Computed values

magnesium silicon arsenide (Pna2₁) by r²SCAN+D3(BJ) → total (electronic + ionic) dielectric constant 11
rock-salt GeSe (Fm-3m) by r²SCAN+rVV10 → mean atomic volume 22 Å³/atom [observed: GeSe (Pnma): volume = 22.91 Å³/atom (diffraction)]
CGe₆Si (P3m1) by HISS → theoretical E_g 0.0 eV
Mo₃Ag (Pm3̄n) by r²SCAN → bulk modulus B 239 GPa
Ag₂HgGeS₂TeSe (P1) by DFT-LDA (remark: doubtful: it includes the strain energy of another functional's geometry) → heat of formation -0.2 eV per atom
FeNi₇ (Fm3̄m) by MACE-MPA-0 (machine-learned potential) → modulus of rigidity (Hill average) 96.43 GPa, isotropic Young's modulus in the Voigt–Reuss–Hill (VRH) scheme 250.4 GPa, C11 286.4 GPa, C12 167.0 GPa, C44 133.0 GPa, Poisson's ratio (Hill) 0.298
ordered CaInI₂.₅Cl₀.₅ (Amm2) by GGA-PBEsol → directionally averaged hole effective mass (harmonic mean) 1.438 m_e, modulus of rigidity (Hill average) 9.52 GPa, isotropic Young's modulus in the Voigt–Reuss–Hill (VRH) scheme 24.64 GPa, largest normal-mode wavenumber at the simulation cell's Brillouin-zone center 234.4 1/cm, ΔE_mix vs. Cmcm CaInCl₃ and Cmcm CaInI₃ -6.218 meV/atom, Poisson's ratio (Hill) 0.294
Ga3ScO6 (R-3) by GGA-PBEsol → theoretical lowest direct bandgap 2.704 eV